crystal; space group; case; method; remark; top optical phonon [cm⁻¹]; lab value
GeSi3; P3m1; +2% biaxial strain in the (10-10) plane; DFT-r2SCAN; without LO-TO splitting; 488; Si0.75Ge0.25 (diamond-type random alloy, Fd-3m): highest zone-centre phonon 502 cm⁻¹ (film, 300 K, Raman scattering)
Co-Pt-Ni compound Co2PtNi; No. 12; -; MACE-MPA-0 (machine-learned potential); without LO-TO splitting; 245; -